Task: estimate the r²SCAN+U result for K4Fe3AlO8 [Cc].
Answer: V/N 15.0 Å^3/atom

Task: estimate the r²SCAN+rVV10 result for SbAsSe4 [P2_1].
Answer: V/N 26.9 Å^3/atom

Q: What does r²SCAN+rVV10 give for Bi4In3ZnLi [P-42m]?
A: The V/N is 32.6 Å^3/atom.

Task: estimate the r2SCAN result for magnesium (Mg) [Fm-3m].
Answer: V/N 22.7 Å^3/atom
Experiment gives Mg (P63/mmc) a volume of 23.24 Å³/atom (diffraction).

Task: estimate the r2SCAN result for WRu2O6 [P2_1/c].
Answer: V/N 10.8 Å^3/atom

Q: What does r²SCAN+U+rVV10 give for V8Al2ScNa2KSi14O46 [P1]?
A: The V/N is 17.2 Å^3/atom.

Q: What does r²SCAN+U give for Cr2GeO5 [Pmmn]?
A: The V/N is 10.8 Å^3/atom.

Q: What does r²SCAN+rVV10 give for SnC [P-3m1]?
A: The V/N is 23.2 Å^3/atom.

Q: What does r2SCAN give for RuAu2O5 [Cmmm]?
A: The V/N is 14.4 Å^3/atom.

Q: What does r²SCAN+rVV10 give for SnZr2S6 [P6_3/mmc]?
A: The V/N is 23.5 Å^3/atom.

Task: estimate the r2SCAN result for Sc9C2S8 [P-1] (non-spin-polarized).
Answer: V/N 17.0 Å^3/atom

Task: estimate the r2SCAN result for Re3MoC2 [P-6m2].
Answer: V/N 11.7 Å^3/atom